Calculated properties

compound  symmetry  system  expt.  functional  volume [Å³ per atom]
TaAl  Pm-3m  -  -  WC  16
AgCuAl2  P-6m2  -  -  PET-OMAD-S (machine-learned potential)  15
full-Heusler ScNi2Sn  -  -  volume 15.10 Å³/atom (diffraction)  GGA-PBEsol  15
InYNAs  P3m1  -  -  GGA-PBEsol  22
YAuSn  P6_3mc  -  volume 22.87 Å³/atom (diffraction)  GGA-PBEsol  23
AlBNSb  R3m  -  -  PET-OMAD-S (machine-learned potential)  14
Au (gold)  Fm-3m  at 1.5 GPa  Au (Fm-3m) at ambient pressure: volume 16.88 Å³/atom (293 K, diffraction)  EAM (force field)  17
A15 Mo3Al  Pm-3n  at 3 GPa  -  EAM (force field)  16
V (vanadium)  Im-3m  -  volume 13.88 Å³/atom (diffraction)  DFT-LDA  13
BeWO4  F-43m  -  -  GGA-PBEsol  20
CaMg2Sb2  P-3m1  +1% biaxial strain in the (0001) plane  unstrained CaMg2Sb2 (P-3m1): volume 28.51 Å³/atom (diffraction)  GGA-PBEsol  28
cubic zinc sulphide  -  -  volume 19.78 Å³/atom (diffraction)  Stillinger-Weber (force field)  20
SrAg2Si2  I4/mmm  -  volume 20.11 Å³/atom (diffraction)  GGA-PBEsol  20
rock-salt NaF  Fm-3m  -  volume 12.49 Å³/atom (341 K, diffraction)  GGA-PBEsol  12
Au2CuAl  I-4m2  -  -  AM05  15
ZnO  F-43m  -  ZnO (P63mc): volume 11.90 Å³/atom (298 K, diffraction)  GGA-PBEsol  12
rhombohedral aluminium carbide  R-3m  at 20 GPa  Al4C3 (R-3m) at ambient pressure: volume 11.42 Å³/atom (diffraction)  PET-OMAD-S (machine-learned potential)  10
A15 Mo3Ga  Pm-3n  -  volume 15.05 Å³/atom (35 K, diffraction)  GGA-PBEsol  15
tetragonal platinum monosulfide  -  -4.5% biaxial strain in the (001) plane  unstrained PtS (P42/mmc): volume 18.36 Å³/atom (diffraction)  r²SCAN  18
Ag2Ga3  P-3m1  -  -  SCAN  18
Al4As3N  P-43m  -  -  GFN1-xTB (tight binding)  19
CuAu-type NbIr  -  -  volume 15.68 Å³/atom (diffraction)  PET-OMAD-S (machine-learned potential)  16
ζ′-Au5Sn  -  -  volume 17.88 Å³/atom (diffraction)  GGA-PBEsol  18
Li3Ga2  R-3m  -  volume 15.30 Å³/atom (diffraction)  SevenNet-0 (machine-learned potential)  15